DFT results

formula, symmetry, system, measured, functional, remark, result
Eu2O2(SO4), C2/c, -, -, r²SCAN+rVV10, -, cohesive energy 5.42 eV per atom
triclinic Mo2Ag2O7, -, -, -, LDA, "of the electrons alone, at long wavelengths", refraction index 2.71; optical birefringence 0.361
CeTe3, Cmcm, -, -, AM05, in its own antiferromagnetic order, magnetic moment per atom 0.0 μB per atom
rutile ZnF2, P42/mnm, -, "shear modulus = 39.37 GPa (rutile, 296 K, Hill average from single-crystal elastic constants, ultrasonic pulse), Poisson's ratio = 0.334 (rutile, 296 K, Hill average from single-crystal elastic constants, ultrasonic pulse), C11 = 125.5 GPa, C12 = 91.8 GPa, C13 = 83 GPa", PBE, -, orientation-averaged shear modulus G 33.7 GPa; E_iso 90.5 GPa; polycrystalline Poisson's ratio ν 0.343; elastic tensor component C11 111 GPa; elastic tensor component C12 79.0 GPa; elastic tensor component C13 81.6 GPa
fluorite-type CoSi2, Fm-3m, -, a = 5.364 Å (cubic), MS2, -, a-axis lattice constant 5.320 Å
orthorhombic perovskite FeSmO3, -, at the r2SCAN+U geometry, optical gap = 2.06 eV, PBE0, 4f levels left out, calculated smallest valence-to-conduction band separation at the same k-point 4.39 eV
Cs2SO4, Pnma, -, formation enthalpy = -1443 kJ/mol (orthorhombic), vdW-DF-cx, -, formation energy -2.0 eV per atom
SnMnPd2, Fm-3m, -, volume = 16.25 Å³/atom (diffraction), RPBE, -, atomic volume 17 Å³/atom
Sn3HgCs2Se8, P212121, geometry from r2SCAN plus rVV10 nonlocal correlation, band gap = 1.96 eV (orthorhombic), r²SCANh, -, calculated smallest valence-to-conduction band separation at the same k-point 1.94 eV
wakefieldite (VYO4), -, -, -, r²SCAN+rVV10, -, formation energy -3.3 eV per atom
uraninite (UO2), -, -, volume = 13.63 Å³/atom (diffraction), "PET-OMATPES (a learned potential that was trained on r²SCAN), at its own relaxed structure and not DFT's", -, atomic volume 13 Å³/atom
CdCl2-type NiCl2, R-3m, -, -, revPBE+D3, "D3 may have made this false; of the electrons alone, at long wavelengths", refraction index 2.29; optical birefringence 0.385
InCuTe2, I-42d, -, formation enthalpy = -107.1 kJ/mol, PBE0, -, formation energy -0.4 eV per atom
RbCuZrS3, Cmcm, -, -, revPBE+D3, -, atomic volume 22 Å³/atom
pyrite FeS2, Pa-3, -, refractive index = 2.6 (at 550 nm), PBEsol, "of the electrons alone, at long wavelengths", refraction index 4.52; optical birefringence 0.000
CaTa4O11, P6322, -, -, r²SCAN+D4, -, formation energy -3.3 eV per atom
β-Ga2Se3, Cc, geometry: r2SCAN, "band gap = 1.98 eV (β, 300 K, electrical)", evGW0, -, calculated smallest valence-to-conduction band separation at the same k-point 2.60 eV
InSb2S4Cl, C2/m, -, "a = 19.877, b = 3.852, c = 11.484 Å (293 K, X-ray diffraction, on the paper's own axes)", r²SCANh, -, a-axis lattice constant 20.307 Å; b-axis length 3.849 Å; unit cell dimension c 11.808 Å; unit cell parameter beta 119.07 °
HfCs2F6, P-3m1, -, volume = 19.65 Å³/atom (diffraction), AM05, -, atomic volume 21 Å³/atom
CdI2-type FeI2, -, -, -, BLYP, it relaxed far from the starting structure, magnetic moment per atom 1.3 μB per atom
BiRbGeS4, P21/c, -, -, "HSE06, corrected for spin-orbit coupling", -, formation energy -0.7 eV per atom
stannite-type ZnCu2GeSe4, -, -, "a = 5.606 Å (reported as stannite, Cu/Zn disorder likely, X-ray diffraction)", PBE, -, a-axis lattice constant 5.656 Å; unit cell dimension c 11.296 Å
Ga2BaSi2O8, C2/c, -, volume = 14.66 Å³/atom (diffraction), PBE+D3, -, atomic volume 15 Å³/atom
3R-AlCuO2, -, -, -, PBE, -, formation energy -2.0 eV per atom
Ti3AlC2, P63/mmc, -, "longitudinal speed of sound = 8880 m/s (312 MAX phase), transverse speed of sound = 5.44 km/s (polycrystal, ultrasonic pulse-echo), Debye temperature = 760 K (from elastic constants, elastic measurements)", vdW-DF2, -, longitudinal acoustic velocity (vL) 8.51 km/s; transverse speed of sound 5.32 km/s; Debye temperature θD 735 K
Ho2Ba3P4S16, Pbcn, -, "a = 19.088, b = 10.248, c = 12.565 Å (293 K, diffraction, on the paper's own axes)", PBE+D3, -, a-axis lattice constant 18.942 Å; b-axis length 10.181 Å; unit cell dimension c 12.509 Å
YbTe, Fm-3m, -, -, revPBE+D3, -, formation energy -1.6 eV per atom
BiAgCs2Br6, Fm-3m, geometry from r2SCAN plus rVV10 nonlocal correlation, "band gap = 2.19 eV (elpasolite (double perovskite), powder, indirect)", PBE0, -, calculated band gap Eg 2.7 eV
NaCl-type YbS, -, -, band gap = 1.3 eV, r²SCAN0, -, calculated band gap Eg 1.8 eV
tetragonal CsO2, -, -, volume = 24.55 Å³/atom (diffraction), r2SCAN, -, atomic volume 24 Å³/atom
GaF3, R-3c, -, "formation enthalpy = -1160 kJ/mol (298 K, thermochemical tables)", PBE+D3, -, formation energy -2.6 eV per atom
MoNa3O4Cl, P4/nmm, -, -, vdW-DF2, -, formation energy -2.4 eV per atom